Computed values

According to LDA, Sn₂SSeTe₂ (P3m1) has a DOS within ~0.2 eV of EF of 0.349 states/eV per atom.

According to optPBE-vdW, SrGa₆ (P4/mmm) has a DOS within ~0.2 eV of EF of 0.361 states/eV per atom.

According to LDA, Ti₂SnS₆ (P3̄m1) has a computed minimum vertical band gap of 0.444 eV.

At the r²SCAN+D3(BJ) level, AlSCl (P3m1) shows a volume per atom of 23.2 A^3/atom.

According to PET-MAD-S 1.6 (machine-learned potential), Cu₂B₂STe₂Se (C2) has an E_form of -0.08 eV atom⁻¹.

According to PET-OMAD-S (machine-learned potential), ordered In₀.₅Ga₀.₅Bi (P3m1) has a G_VRH of 14.51 GPa, an isotropic Young's modulus in the Voigt–Reuss–Hill (VRH) scheme of 38.40 GPa, an elastic stiffness coefficient c11 of 55.00 GPa, an elastic stiffness coefficient c12 of 29.63 GPa, an elastic stiffness coefficient c13 of 21.25 GPa and an elastic stiffness coefficient c33 of 72.18 GPa.

At the r²SCAN+SOC level, Cu₃AsS₄ (P4̄3m) (+1% biaxial strain in the (111) plane) shows a DOS within ~0.2 eV of EF of 0.298 states/eV per atom, an energy difference ΔE with respect to the unstrained lattice of 1.699 meV/atom and an average in-plane stress (σxx + σyy)/2 (tensile > 0) of 1.447 GPa.

At the PBEsol level, rock-salt PbTe (Fm3̄m) (+2.4% uniaxial strain along [111]) (remark: without LO-TO splitting) shows a maximum zone-center phonon frequency (no LO-TO splitting) of 45 1/cm. In the lab, unstrained PbTe (Fm-3m) shows a highest zone-centre phonon of 31.69 cm⁻¹ (300 K, zone-centre TO phonon).

According to HSE06, Na₃TeF (Pm3̄m) (-1.6% biaxial strain in the (001) plane) has a computed minimum vertical band gap of 3.481 eV, an energy difference ΔE with respect to the unstrained lattice of 2.365 meV/atom and an average in-plane stress (σxx + σyy)/2 (tensile > 0) of -1.188 GPa.

According to HSE06, AgZrZnSn (Pmmm) (on the lattice of MgZrZnSn) has a DOS within ~0.2 eV of EF of 0.281 states/eV per atom and a ⟨vF⟩ of 7.649 10⁵ m/s.

At the HSE06 level, VRuNi₂ (P4/mmm) shows a bulk modulus B of 264 GPa.

According to r2SCAN, GaAl₂N₃ (Imm2) (at 3 GPa) has a volume per atom of 10.6 A^3/atom.

According to r2SCAN, VNbWC₃ (I4mm) (+1.5% uniaxial strain along [100], other dimensions held) (remark: without LO-TO splitting) has a maximum zone-center phonon frequency (no LO-TO splitting) of 750 1/cm.

At the r²SCAN+D3(BJ)-ATM level, ordered Mg₀.₅Zn₀.₅Te (Pmc2₁) shows a minimum optical phonon frequency ω_min at the Γ point (imaginary modes negative) of 38.72 1/cm, a mean electronic dielectric constant ε∞ of 6.171 and a long-wavelength index of refraction (isotropic average) of 2.484.

At the HSE06 level, CaMnF₆ (R3̄) (-4.5% uniaxial strain along [0001]) (remark: without LO-TO splitting) shows a maximum zone-center phonon frequency (no LO-TO splitting) of 658 1/cm.

At the rigid-ion Morse (force field) level, MgO (R3m) shows a minimum optical phonon frequency ω_min at the Γ point (imaginary modes negative) of 95.74 1/cm.

According to PBEsol, LaNiRuSi₂ (I4̄m2) (on the lattice of LaNiRuGe2) has a bulk resistivity × MFP, c direction of 10.24 10⁻¹⁶ Ω m².

According to HSEsol+SOC, Ga3Al4P6Bi (R3m) has a computed bandgap of 0.00 eV.

At the GAM level, AgIn₂NiBiSb (C2) shows a DOS within ~0.2 eV of EF of 0.525 states/eV per atom.

According to r2SCAN, VNi₂Zn (P4/mmm) (on the lattice of VRu2Zn) has a net magnetic moment μ of 0.67 μB per atom.

At the PET-OMat-S (machine-learned potential) level, 15R-SiC (R3m) (at 5 GPa) shows a volume per atom of 10.3 A^3/atom. In experiments on SiC (P3m1) at ambient pressure, the volume is 10.33 Å³/atom (diffraction).

At the LDA level, Sn₂Pb₅Si (R3m) (remark: doubtful: the cell and its end members may not have kept one structure) shows a formation energy referenced to the R3m phases of SnSi₃ and SnPb₃ of 79.46 meV/atom.

According to optB88-vdW, TiIr7 (Fm-3m) has a volume per atom of 14.6 A^3/atom.

According to r2SCAN, Nb₁₀SnPb (C2/m) (-2.25% uniaxial strain along [100]) has a DOS within ~0.4 eV of EF of 0.793 states/eV per atom, an energy difference ΔE with respect to the unstrained lattice of 3.858 meV/atom and a σ (uniaxial, tension positive) of -2.939 GPa.